First-principles data

vanadium monoboride (VB) (Pnma) | r²SCAN | volume: 9 Å³ per atom [expt.: VB (Cmcm): volume = 9.43 Å³/atom (diffraction)]
NiSi2 (Fm-3m) | r²SCAN | volume: 13 Å³ per atom [expt.: volume = 13.17 Å³/atom (diffraction)]
MgNb2C (R-3m) | r²SCAN+SOC | volume: 16 Å³ per atom
MgVIrZn (F-43m) | HSE | volume: 14 Å³ per atom
CaMgPb₂P₄ (I-4), superlattice period 3 + 3 | r²SCAN | volume: 29 Å³ per atom
La₂Y₂GePTe₂ (Cmmm), superlattice period 1 + 1 | r²SCAN | volume: 30 Å³ per atom
delafossite AgInO2 (R-3m) | HSE | volume: 15 Å³ per atom [expt.: volume = 14.63 Å³/atom (diffraction)]
TaIr₅ (Cmmm) | SevenNet-0 (machine-learned potential) | volume: 15 Å³ per atom
CsBaSb (P4/nmm) | r²SCAN | volume: 53 Å³ per atom
BaAg₂Sb₂ (I4/mmm) | GGA-PBEsol | volume: 27 Å³ per atom
ordered TiSe₀.₅S₀.₅ (P-6m2), superlattice period 1 + 1 | DFT-LDA | volume: 15 Å³ per atom
Cd2Ti4SiC (P2/m), 1 + 1 superlattice | GGA-PBEsol | volume: 17 Å³ per atom
ordered YSn₀.₅Ge₀.₅ (Amm2), superlattice period 1 + 1 | r²SCAN | volume: 25 Å³ per atom
Ag₄SiGeS₂Te₄ (Cm), superlattice period 2 + 2 | HSE | volume: 28 Å³ per atom
Nb₂MoRu₄Ag (P4/mmm) | r²SCAN | volume: 15 Å³ per atom
ordered Sn₀.₁₂₅Ge₀.₁₂₅Si₀.₇₅ (I-4), superlattice period 1 + 1 | PET-MAD-S 1.6 (machine-learned potential) | volume: 22 Å³ per atom
CaMgZn2O2S2 (P3m1), 2 + 2 superlattice | GGA-PBEsol | volume: 16 Å³ per atom
MgSc₂O (R-3m) | HSE | volume: 17 Å³ per atom
PdAu₄ (Immm) | PET-OMAD-S (machine-learned potential) | volume: 16 Å³ per atom
Cu₂C₂N₂SeS (P3m1), superlattice period 1 + 1 | r²SCAN | volume: 18 Å³ per atom
LaCeCu₂Si₂ (P-3m1), superlattice period 1 + 1 | GGA-PBEsol | volume: 20 Å³ per atom
Nb₂B₃ (Cmcm) | r²SCAN | volume: 10 Å³ per atom
Ti₃Pt (Pm-3n) | r²SCAN | volume: 16 Å³ per atom [expt.: volume = 15.91 Å³/atom (diffraction)]
Sc₂SeSF₂ (Pmm2), superlattice period 3 + 3 | r²SCAN | volume: 14 Å³ per atom
Ir₂SiGeP₂ (Pm), superlattice period 2 + 2 | r²SCAN | volume: 16 Å³ per atom
1T-palladium diselenide | r²SCAN+D3(BJ)+SOC | volume: 20 Å³ per atom [expt.: PdSe2 (Pbca): volume = 21.20 Å³/atom (diffraction)]
IrRhGe₂ (P2₁/c), superlattice period 2 + 2 | r²SCAN | volume: 15 Å³ per atom
LaVN₂ (P4/mmm) | GGA-PBEsol | volume: 13 Å³ per atom
LiIr₂Sn₂ (Pmmn) | GGA-PBEsol | volume: 18 Å³ per atom
Sc₈FeRuCo₂ (P2₁2₁2), superlattice period 2 + 2 | HSE | volume: 19 Å³ per atom
AlGaSe₂Te (R3m) | HSE06+D3 | volume: 25 Å³ per atom
Bi₂VSbO₈ (I-4), superlattice period 1 + 1 | r²SCAN | volume: 13 Å³ per atom